Computed values

CuScY (space group P31m), neutral vacant copper site (3-fold site), 27-atom simulation cell, with respect to the elemental phases by PET-MAD-S 1.6 (machine-learned potential) -> defect formation enthalpy ΔHf 0.95 eV
Ti2BN (space group Cmcm), (001) surface, 6.0 Å film by DFT (r2SCAN) -> E_vac − EF 3.41 eV
InPS2Se2 (space group P1), sulfur-site bismuth (site 1 of 2), 1-in-12 replacement by hybrid DFT (HSE06) -> calculated maximum bandgap in the neighbourhood of the Fermi energy 1.372 eV, calculated HOMO-LUMO gap 1.372 eV, net magnetic moment of the simulation cell (spin only) 1 Bohr magnetons, highest spin moment of any atom 0.324 Bohr magnetons
RbCuCl3 (space group C2/c), neutral Cl vacancy (site 2 of 3), 40-atom cell by DFT-PBEsol -> greatest distance moved by any host atom 0.764 Å
VPtGa (space group I4mm), (110) surface, 9.8 Å film by DFT (r2SCAN) -> D(E) averaged from about 0.2 eV below to about 0.2 eV above EF 0.677 states/eV per atom
ZnCaAsH (space group R-3m), neutral calcium self-interstitial, 56 atoms/cell by TM (remark: doubtful) -> net magnetic moment of the simulation cell (spin only) 0.015 Bohr magnetons
cubic STO (space group Pm-3m) by GW (G₀W₀@PBE) -> calculated E_gap 3.39 eV [experimental value: band gap = 3.2 eV (powder, photoelectrochemical photocurrent spectrum)]
CoLaSr (space group Cmcm) by DFT (r2SCAN) -> atomic volume 33.7 Å³ per atom
PbAu2Y2(100) surface (space group P42/mnm), 15.9-Å-thick slab by DFT (r2SCAN) -> D(E) averaged from about 0.4 eV below to about 0.4 eV above EF 0.526 states/eV per atom
Ga3In4Sb7 (space group Cm), indium-site germanium (site 1 of 4), 1-in-12 replacement by N12 (remark: doubtful: it includes the strain energy of another functional's geometry) -> energy of substitution 0.44 eV
BaPb3 (space group R-3m), (0001) surface, 22.6 Å film by optB88-vdW -> D(E) averaged from about 0.2 eV below to about 0.2 eV above EF 0.485 states/eV per atom
Mg3Se2Te (space group Cc), tellurium-site antimony, 1-in-8 replacement by r²SCAN+D3(BJ) -> calculated maximum bandgap in the neighbourhood of the Fermi energy 1.649 eV, calculated HOMO-LUMO gap 0.734 eV
Zr8ZnN4 (space group P-1), neutral Zn interstitial, 26-atom cell, from the pure elements by r²SCAN+D3(BJ)-ATM -> defect formation enthalpy ΔHf 1.27 eV
WTa3Ca3N8 (space group R-3m), nitrogen-site oxygen (6-fold site), 1-in-16 replacement by DFT (r2SCAN) -> energy of substitution -1.86 eV
GaAlIn4As2Sb4 (space group C222) by hybrid DFT (HSE06) (remark: doubtful: it includes the strain energy of another functional's geometry) -> enthalpy of formation 0.01 eV/atom
NiAg7Al8 (space group Pm-3m) by r²SCAN+rVV10 -> atomic volume 15.5 Å³ per atom
Zr3N2 (space group Immm) by DFT-PBEsol -> atomic volume 14.3 Å³ per atom
MoAlO4 (space group Cmmm) by DFT-PBEsol -> D(E) averaged from about 0.4 eV below to about 0.4 eV above EF 0.253 states/eV per atom
MnGe2(101) surface (space group I4/mcm), 13.2-Å-thick slab by DFT (r2SCAN) -> E_vac − EF 4.46 eV
4Hc-tantalum diselenide, selenium-site tin (site 1 of 4), 1-in-24 replacement by rVV10 -> energy of substitution 2.02 eV
HgGa4As4S (space group R3m) by MACE-MPA-0 (machine-learned potential) -> min. optical phonon freq. at Γ (imag. as negative) 22.71 cm-1
ordered Mg0.375Zn0.625S0.625Se0.375 (space group Pm), selenium-site phosphorus (site 3 of 3), 1-in-6 replacement by r²SCAN+rVV10 (remark: doubtful: the moment doesn't fit the electron count, so bands are partly filled on this k-mesh) -> calculated maximum bandgap in the neighbourhood of the Fermi energy 2.008 eV, calculated HOMO-LUMO gap 0.000 eV
hafnium germanate (HfGeO4) (space group Cmmm), neutral hafnium antisite on the germanium site, 24-atom simulation cell, with respect to the elemental phases by DFT-PBEsol -> defect formation enthalpy ΔHf -5.41 eV
Sr2InSn (space group P21/m) by SOGGA -> D(E) averaged from about 0.4 eV below to about 0.4 eV above EF 0.567 states/eV per atom